DFT results

monoclinic arsenic(III) telluride
functional: HSE06+D3(BJ)
computed band gap: 0.76 eV
lab value: band gap = 1.0 eV (monoclinic, 0 K)

InGe2NbO8 in I-4m2
functional: DD-RSH-CAM
computed band gap: 5.93 eV

tetragonal VCoGa₂ in P4/mmm
functional: DFT-HSE06
computed band gap: 0.00 eV

monoclinic LuHTeSe in Pm
functional: HSE06+D3
computed band gap: 1.65 eV

monoclinic GeSi₃C₃Sn in Cm
functional: HSE12s
computed band gap: 0.53 eV

tetragonal GaAlN₂ in P-4m2, (001) in-plane biaxial strain of +1.6%, no out-of-plane cell relaxation
functional: GW (G₀W₀@r²SCAN)
remark: doubtful: the differences between the cells may be largely numerical noise or rounding
computed band gap: 4.09 eV

tetragonal CaPbF₄ in P4/mmm
functional: DFT-HSE06
computed band gap: 5.83 eV

tetragonal CaIrRuSi₂ in I-4m2, at the lattice parameters of CaIrRuGe₂
functional: DFT (LDA)
computed band gap: 0.00 eV

orthorhombic MgCd₃SeTe₃ in Pmm2
functional: DFT-HSE06
computed band gap: 1.74 eV

trigonal Ba₃OSe₂ in P-3m1
functional: DFT-HSE06
computed band gap: 2.74 eV

orthorhombic TiAl₂Si in Cmcm, at the lattice parameters of ZrAl₂Si
functional: DFT-HSE06
computed band gap: 0.00 eV

orthorhombic CsYMgSe₃ in Cmcm
functional: DFT-HSE06
computed band gap: 3.38 eV

cubic WPt₃ in Pm-3m
functional: DFT-HSE06
computed band gap: 0.00 eV

Heusler Fe₂GaV, (001) in-plane biaxial strain of -2.25%, no out-of-plane cell relaxation
functional: MN15-L
remark: doubtful: the gap is so narrow that the bands may be crossed or inverted
computed band gap: 0.12 eV

Sc2GaAl3P6 in P31m
functional: DFT-HSE06
computed band gap: 2.59 eV

K3P in P63/mmc
functional: DFT (LDA)
computed band gap: 0.25 eV

cubic Hf₃ZrCN₃ in Pm-3m
functional: r²SCAN+SOC
computed band gap: 0.00 eV

hexagonal LiSrP in P-6m2, +2.4% (11-20) biaxial strain
functional: DFT-HSE06
computed band gap: 1.27 eV

hexagonal Zr₃Ir₂PdAl₃ in P-62m
functional: DFT-r2SCAN
computed band gap: 0.00 eV

tetragonal Cs₂SCl₄Br₂ in I4/mmm
functional: DFT (LDA)
computed band gap: 1.78 eV

monoclinic AlB₃P₄ in Cm
functional: DFT-HSE06
computed band gap: 1.20 eV

hexagonal perovskite cesium magnesium trichloride
functional: B3LYP
computed band gap: 6.90 eV
lab value: band gap = 8.5 eV

CaZnBi in I4/mmm
functional: DFT-HSE06
computed band gap: 0.00 eV

tetragonal Zn₄SnS₅ in I4/mmm
functional: HSEsol
computed band gap: 0.00 eV

tetragonal AgAuSn₂ in P4/mmm, at the lattice parameters of AgInSn₂
functional: r²SCAN+rVV10+SOC
computed band gap: 0.00 eV

tetragonal LaSr₂Ca₃ in P4/mmm
functional: DFT-HSE06
computed band gap: 0.00 eV

monoclinic Ba₂HgO₂Br₂ in C2/m, +2.4% uniaxial deformation along [001]
functional: MN15-L
computed band gap: 4.09 eV

monoclinic Zn₂Mn₂S₃Te in Pm
functional: DFT-HSE06
computed band gap: 1.08 eV

Ti6IrPd in I4/mmm
functional: DFT-HSE06
computed band gap: 0.00 eV

tetragonal CsLiMnTe₂ in I-4m2, -1.6% (001) biaxial strain
functional: DFT-HSE06
remark: not the ground state
computed band gap: 2.17 eV

tetragonal MgHgGe₂As₄ in I-4, -1.2% uniaxial deformation along [001]
functional: r²SCANh
computed band gap: 0.79 eV

orthorhombic PbMg₃SeTe₃ in Pmm2
functional: DD-r²SCANH
computed band gap: 2.36 eV